Simulation summary

- In2Ga3As5 (I-4m2, tetragonal): LDA lowest zone-center optical phonon frequency (negative if imaginary) 44.46 cm-1
- ScAlN2 (P4/mmm, tetragonal), under uniaxial strain of +1% in the [100] direction: PET-OMat-S (machine-learned potential) average volume per atom 10.3 A^3/atom
- ZnSnGe2O7 (C2, monoclinic): GGA-PBEsol average electron effective mass 0.25 m_0
- TaNbRu2 (P4/mmm), -3.6% biaxial strain in the (001) plane: GGA-PBE average volume per atom 15.6 A^3/atom
- WReS2Te2 (P-6m2, hexagonal): PBE+D3(BJ) average volume per atom 20.8 A^3/atom
- LaPb2TaO6 (C2/m, monoclinic), +1.2% biaxial strain parallel to (001): LAK theoretical direct band gap 2.535 eV
- Ba2ZrTe4 (I4/mmm, tetragonal): GGA-PBEsol formation energy from the elements -1.28 eV atom⁻¹
- Cd3ZnS4 (P-43m, cubic), keeping the Cd3ZnSe4 lattice: SevenNet-0 (machine-learned potential) Voigt–Reuss–Hill shear modulus 16.41 GPa, E_VRH 40.48 GPa, second-order elastic constant C11 40.46 GPa, second-order elastic constant C12 17.74 GPa, second-order elastic constant C44 20.99 GPa, Poisson's ratio (Hill) 0.234
- wurtzite InAs (P6_3mc, hexagonal), at a pressure of 3 GPa: GGA-PBE average volume per atom 27.9 A^3/atom; vs measured: InAs (F-43m) at ambient pressure: volume = 27.79 Å³/atom (diffraction)
- Ba6CN2Te (P-6m2, hexagonal): GGA-PBE average volume per atom 31.4 A^3/atom
- antifluorite Mg2Pb, ε = +3% along [001], all other strain components zero: EAM (force field) (remark: without LO-TO splitting) highest phonon wavenumber at q = 0 (without LO–TO splitting) 151 cm-1
- K2ClBr (Cm, monoclinic): r²SCAN energy difference ΔE with respect to the C2/m ordered configuration -0.794 meV per atom
- Sn6PAs3 (R-3m, rhombohedral): GGA-PBEsol a 9.346 Å, c-axis length 11.66 Å, density ρ 5.469 g/cc, mean NN distance 2.831 Å
- L12 Fe3Pt: GGA-PBEsol second-order elastic constant C44 105.2 GPa, maximum atom-resolved spin moment 2.522 μ_B, Poisson's ratio (Hill) 0.348, polycrystalline longitudinal elastic wave velocity vl 4.671 km s⁻¹, transverse elastic wave velocity in the polycrystal 2.256 km s⁻¹, elastic-constant Debye temperature TD 326.8 K; vs measured: ordered moment = 2.7 μB (for Fe)
- PtSTe (P3m1), at 1.5 GPa: r²SCAN+D3(BJ) volume change -2.619 %
- Cs2PtC2 (P-3m1, trigonal), under uniaxial strain of +3% in the [0001] direction: GGA-PBE E(ε) − E(0) 18.83 meV per atom, σ_uniaxial (tensile > 0) 6.357 GPa
- Os2Ge3 (P-4c2, tetragonal): r²SCAN theoretical energy band gap 1.01 eV
- Pt2GeSi (P21/m): r²SCAN+rVV10 average DOS within approximately ±0.2 eV of the Fermi level 0.224 states/eV per atom
- Mg4TiN4 (P-43m): GGA-PBE second-order elastic constant C44 72.86 GPa, Poisson's ratio (Hill) 0.245, polycrystalline longitudinal elastic wave velocity vl 8.864 km s⁻¹, transverse elastic wave velocity in the polycrystal 5.151 km s⁻¹, elastic-constant Debye temperature TD 730.6 K
- ScInAl2N4 (P4/mmm, tetragonal): SCAN (remark: doubtful) average electron effective mass 0.33 m_0
- In2Al3As5 (R3m, rhombohedral), +1% biaxial strain parallel to (0001): GGA-PBE harmonic average of the effective mass of holes over crystal directions 0.161 m_0
- VCo2Ge (Fm-3m): LDA net magnetic moment μ 0.56 μB per atom
- WN2 (P6_3/mmc, hexagonal), under uniaxial strain of +2.4% in the [0001] direction: GGA-PBE mean transverse normal strain -0.586 %
- In2GaSb3 (Imm2, orthorhombic): LDA lowest zone-center optical phonon frequency (negative if imaginary) 41.70 cm-1
- TiSnSe4, nanosheet, under an in-plane biaxial strain of +3.2%: r²SCAN+SOC work function Φ 6.12 eV
- ScTeCl, nanosheet, uniaxial ΔL/L0 = +1.2% along the in-plane direction orthogonal to a shortest lattice vector: HSE06 conduction band minimum below the vacuum level 4.52 eV
- δ′-NbN: GGA-PBEsol average volume per atom 10.4 A^3/atom; vs measured: volume = 10.55 Å³/atom (diffraction)
- GaSc6AlN8 (Pmm2): MACE-MPA-0 (machine-learned potential) formation energy from the elements -1.57 eV atom⁻¹
- HfZrTi2O8 (Pmm2): r²SCAN a 3.462 Å, cell parameter along the b axis 3.507 Å, c-axis length 10.40 Å, density ρ 6.489 g/cc, mean NN distance 1.976 Å
- fluorite-type SnO2: r²SCAN formation energy from the elements -1.62 eV atom⁻¹; vs measured: SnO2 (rutile, P42/mnm): formation enthalpy = -138.8 kcal/mol
- beta1-K2ThF6: GGA-PBEsol formation energy from the elements -3.62 eV atom⁻¹
- MoVN2 (Pmm2, orthorhombic): SevenNet-l3i5 (machine-learned potential) lowest zone-center optical phonon frequency (negative if imaginary) 143.5 cm-1